Pd4InAs [#26] by DFT-r2SCAN → volume per atom 16.2 Å³/atom
UIrGa5 [#123] by DFT-PBEsol → volume per atom 17.6 Å³/atom [experiment: volume = 17.96 Å³/atom (diffraction)]
copper(II) orthoarsenate [#2] by DFT-HSE06 → volume per atom 12.3 Å³/atom [experiment: Cu3(AsO4)2 (P21/c): volume = 11.85 Å³/atom (diffraction)]
Sc2Mo [P21/m], no spin by DFT-r2SCAN → volume per atom 20.7 Å³/atom
Zr3Mo8SiO32 [C2] by r²SCANh → volume per atom 12.7 Å³/atom
Al32Ge16Te15Se [#81] by HSEsol → volume per atom 26.0 Å³/atom
CoSi15N32 [#148] by DFT-r2SCAN → volume per atom 7.3 Å³/atom
Hf3Si2 [#127] by DFT-r2SCAN → volume per atom 17.9 Å³/atom